{"compound": "Au2Hf3Zr4N6", "space_group": "R-3m", "method": "DFT-r2SCAN", "volume [Å^3/atom]": 13.4}
{"compound": "NbZnLaSrO₆", "space_group": "P2₁", "method": "a hybrid's calculation of manganese's light (HSE06 ΔSCF on r2SCAN+U's structure, scaled to measurement)", "emission energy E_em of Mn²⁺ [eV]": 1.42}
{"compound": "Tl2Ba5Mn5(SO4)12", "space_group": "P1", "system": "(1-11) surface", "method": "r2SCAN+U", "remark": "perhaps lowered by a distortion", "surface energy σ [J m-2]": 0.46}
{"compound": "CsBa2Ac8Al7Ti2Ta2O34", "space_group": "P4/mmm", "method": "DFT-r2SCAN", "density [g/cm3]": 7.96, "energy relative to competing phases [meV/atom]": -2, "E_coh [eV atom⁻¹]": 6.71}
{"compound": "cubic NaTaO3", "space_group": "Pm-3m", "method": "DFT-r2SCAN", "volume [Å^3/atom]": 12.3, "experiment": "volume 12.15 Å³/atom (diffraction)"}
{"compound": "(10-13) Mo₃B₂S₉ surface", "space_group": "P-62m", "method": "r2SCAN+rVV10", "surface energy σ [J m-2]": 0.89}
{"compound": "YGaSn2", "space_group": "Cmcm", "method": "DFT-r2SCAN", "formation energy [eV atom⁻¹]": -0.42}
{"compound": "KTh2Te3", "space_group": "P-3m1", "system": "(0001) surface", "method": "DFT-r2SCAN", "surface energy σ [J m-2]": 0.40}